First-principles data

Compound; Space group; System; Functional; Result; experimental value
ordered Hg0.5Cd0.5S; R3m; temp. 300 K; r2SCAN+rVV10; "lattice thermal conductivity along the a axis within a single 100 nm grain 1.3 W/m·K; single-grain lattice thermal conductivity κl (b axis, 100 nm grain) 1.3 W/m·K; lattice contribution to the thermal conductivity along c within one grain of size 100 nm 0.65 W/m·K"; -
Pd3V2S8; P-3m1; at 600 K; r2SCAN+rVV10; "100 × F_cubic/F_harmonic at classical thermal displacements 25; four-phonon scattering as a percentage of all scattering of heat-carrying phonons 16; Wigner coherence term as a percentage of total κL 8"; -
NiSO4·H2O; C2/c; -; r2SCAN+U; atomic volume 10 Å³/atom; volume = 9.49 Å³/atom (113 K, diffraction)
pyrargyrite silver thioantimonite; -; -; HSE06 + SOC; "intrinsic Seebeck coefficient along the a axis at 900 K 187 μV K⁻¹; intrinsic c-axis thermopower at 900 K -407 μV K⁻¹"; -